{"formula": "HfTeH2", "sg": "#166", "case": "in the unit cell of HfSeH2", "xc": "optB88-vdW", "computed electronic band gap [eV]": 0.00}
{"formula": "HfMnCuRh", "sg": "F-43m", "case": "on the lattice of HfMnIrRh", "xc": "r2SCAN meta-GGA", "density of electronic states g(E) within roughly 0.2 eV on either side of the Fermi level [states/eV per atom]": 0.638, "avg. Fermi velocity vF [10⁵ m/s]": 4.769, "spin polarization near the Fermi level [%]": -1.99, "maximum atom-resolved spin moment [Bohr magnetons]": 4.176}
{"formula": "Sc2Zr2Cu", "sg": "#139", "xc": "TM", "computed electronic band gap [eV]": 0.00}
{"formula": "SnGe2Pb2", "sg": "Cm", "xc": "TPSS", "density of electronic states g(E) within roughly 0.2 eV on either side of the Fermi level [states/eV per atom]": 0.167}
{"formula": "PdAuIn2", "sg": "#164", "case": "+1.5% biaxial strain parallel to (0001)", "xc": "DFT-LDA", "remark": "without LO-TO splitting", "highest Γ-point phonon frequency [1/cm]": 216}
{"formula": "Ba2HgTe2F2", "sg": "#115", "xc": "DFT-LDA", "computed electronic band gap [eV]": 1.06}
{"formula": "Zn2GeO4", "sg": "I-42m", "case": "on the lattice of Zn2SiO4", "xc": "DFT (PBEsol)", "computed smallest valence-to-conduction band gap at the same k-point [eV]": 2.175, "measured": "unstrained Zn2GeO4 (R-3): band gap 4.4 eV (powder, diffuse reflectance)"}
{"formula": "RbHO", "sg": "#36", "xc": "mBEEF", "V/N [Å³ per atom]": 16.7}
{"formula": "MgTa2O6", "sg": "#12", "xc": "r2SCAN meta-GGA", "elastic-constant Debye temperature TD [K]": 391.0}
{"formula": "Cs2RbNbSe3Te", "sg": "#8", "xc": "DFT (PBEsol)", "static dielectric constant ε0": 8.6}
{"formula": "Sn2Ge2S2TeSe", "sg": "Pm", "xc": "DFT-LDA", "electron effective mass [m_e]": 0.26}
{"formula": "RbKBaSnI6", "sg": "R3", "xc": "rev-vdW-DF2", "V/N [Å³ per atom]": 50.1}
{"formula": "SrYSi2", "sg": "#38", "xc": "r2SCAN meta-GGA", "crystal density [g/cm3]": 3.942, "average nearest-neighbor distance ⟨dNN⟩ [angstrom]": 2.778, "Y–neighbour distance averaged over the 7 closest atoms [angstrom]": 3.118, "Sr–neighbour distance averaged over the 7 closest atoms [angstrom]": 3.185}
{"formula": "NbPO5", "sg": "#129", "case": "+1.6% biaxial strain parallel to (100)", "xc": "HSE06 hybrid DFT", "V/N [Å³ per atom]": 12.6, "measured": "unstrained NbPO5 (P4/n): volume 11.97 Å³/atom (298 K, diffraction)"}
{"formula": "Sr3CuAg2As3", "sg": "#155", "case": "-1% biaxial strain parallel to (10-10)", "xc": "r2SCAN meta-GGA", "computed electronic band gap [eV]": 0.00}
{"formula": "CsRbAg2S2", "sg": "#99", "xc": "vdW-DF2", "shear modulus (VRH average) [GPa]": 8.11, "VRH Young's modulus [GPa]": 21.80, "C11 [GPa]": 34.29, "C12 [GPa]": 18.06, "C13 [GPa]": 18.53}